We ran HSE06 on the orthorhombic Co₆Ni₃Cu(010) surface [Amm2] (slab thickness = 12.3 Å) and found that its calculated VBM–CBM gap is 0.0 eV.

We ran HSE06 on the monoclinic IrBi₂(001) surface [C2/m] (slab thickness = 11.7 Å) and found that its calculated VBM–CBM gap is 0.0 eV. When bulk IrBi2 (phase not stated) is measured, the band gap is 0 eV (a metal, no gap).

We ran HSE06 on the tetragonal Sc₅As₄Se(110) surface [I4/m] (slab thickness = 12.1 Å) and found that its calculated VBM–CBM gap is 0.0 eV.

When rhombohedral Pd₇Ag₆ [R3̄m] is calculated with HSE12s, the calculated VBM–CBM gap is 0.0 eV.

We ran HSE06 on eta-Ti₃N₂ and found that its calculated VBM–CBM gap is 0.0 eV.

We ran PBEsol on the A15 Fe(001) surface (slab thickness = 7.2 Å) and found that its calculated VBM–CBM gap is 0.0 eV. Measurements on bulk Fe (Im-3m) find a band gap of 0 eV (a metal, no gap).

We ran HSE06 on a 2D slab of monoclinic CoCl₃ [C2/m] (number of layers: 2) and found that its calculated VBM–CBM gap is 3.5 eV.

We ran r2SCAN+SOC on the (110) surface of Hf3TiPd2 [P4mm] (4.6 Å film) and found that its calculated VBM–CBM gap is 0.0 eV.